VCl3 (Fddd)
functional: r2SCAN+rVV10
density ρ: 2.88 g/cm^3
atomization energy per atom: 3.91 eV/atom
expt.: VCl3 (R-3): density = 2.87 g/cm³ (X-ray density), cohesive energy = 3.76 eV per atom (heats of formation)

KV2O5 (#9)
functional: r²SCAN
density ρ: 2.91 g/cm^3
E_compound − E_competing phases: 41 meV per atom
atomization energy per atom: 5.60 eV/atom

LaMnSiSb (#139)
functional: r²SCAN
cell volume per atom: 24.0 Å³/atom

CdSnF6 (R-3)
functional: HSE06
formation energy: -2.53 eV/atom

Lu2BiO4Br (#99)
functional: r2SCANh
calculated E_g (direct): 3.37 eV
density ρ: 8.73 g/cm^3
E_compound − E_competing phases: 55 meV per atom

Y3Al3Si2B (P-62m)
functional: r²SCAN
cell volume per atom: 18.4 Å³/atom

Co2VO5 (#15)
functional: r2SCAN+U
maximum local moment m_max: 2.90 μ_B
magnetization: 0.00 T

NiBi2 (#12)
functional: r2SCAN+rVV10
density ρ: 11.26 g/cm^3
atomization energy per atom: 3.33 eV/atom
density of states at the Fermi level: 0.451 per eV per atom

Bi2AlCrO6 (#146)
functional: r2SCAN+U
magnetization M: 0.00 μB/atom

Cs2NiTe2 (#71)
functional: r2SCAN+rVV10
density ρ: 5.33 g/cm^3
E_compound − E_competing phases: 59 meV per atom
atomization energy per atom: 3.12 eV/atom

NaLiCO3 (P-62m)
functional: r²SCAN
cell volume per atom: 11.0 Å³/atom
expt.: NaLiCO3 (P1): volume = 10.78 Å³/atom (295 K, diffraction)

V2MoB6 (#12)
functional: PBE
cell volume per atom: 8.2 Å³/atom

LaIrH6 (#216)
functional: HSE06
calculated E_g (direct): 4.63 eV

trimanganese silicide (#221)
functional: r2SCAN, by a search for non-collinear orders
net moment μ_net with unconstrained spin directions: 3.62 μB per formula unit

ordered KMg0.5Zn0.5Sb (#115)
functional: HSE06
calculated VBM–CBM gap: 0.79 eV

Bi2TeO6 (Cmce)
functional: r²SCAN
electronic contribution to the dielectric constant from r2SCAN: 5.42

Hf2OsB2 (P4/mbm)
functional: r²SCAN
magnetization M: 0.00 μB/atom

Be2NH (Pna21)
functional: HSE06
calculated E_g (direct): 5.20 eV

CaTa2O6 (Pmc21), gap: HSE06, wavelength: 589, thickness: 500
functional: r2SCAN with independent particles and HSE06's gap
ε_∞ (IPA): 4.30

Cs4Sn3I12 (#229)
functional: r2SCAN+rVV10
formation energy: -1.03 eV/atom

MgIn2Se4 (P-42m)
functional: HSE06
calculated E_g (direct): 2.06 eV

K2ZnSi (#63)
functional: r²SCAN
density ρ: 2.33 g/cm^3
E_compound − E_competing phases: 0 meV per atom
atomization energy per atom: 2.06 eV/atom

RbNaHfF6 (#129)
functional: PBEsol
cell volume per atom: 17.9 Å³/atom

IrBe (#221)
functional: r²SCAN
density ρ: 15.48 g/cm^3
atomization energy per atom: 6.04 eV/atom
density of states at the Fermi level: 0.57 per eV per atom

Sr4Cu3GaO8 (#139)
functional: r²SCAN
cell volume per atom: 13.9 Å³/atom

ErHCl (R-3m)
functional: rev-vdW-DF2
cell volume per atom: 17.6 Å³/atom
expt.: volume = 17.95 Å³/atom (diffraction)

bunsenite (nickel monoxide)
functional: r2SCAN+U
magnetization M: 0.00 μB/atom

SrCrF4 (#36)
functional: r2SCAN+rVV10
shear modulus: 21.2 GPa
E: 57.5 GPa

MoOF2 (#74)
functional: r2SCAN+U
cell volume per atom: 16.3 Å³/atom

CuScO3 (#161)
functional: r²SCAN
density ρ: 4.99 g/cm^3
atomization energy per atom: 5.45 eV/atom

ordered Rb0.5K1.5NiC2 (#164)
functional: r2SCAN+rVV10
density ρ: 2.72 g/cm^3
E_compound − E_competing phases: 115 meV per atom
atomization energy per atom: 4.34 eV/atom

Li3Si (#12)
functional: PBE
density ρ: 1.18 g/cm^3
E_compound − E_competing phases: 86 meV per atom
atomization energy per atom: 2.52 eV/atom
density of states at the Fermi level: 0.27 per eV per atom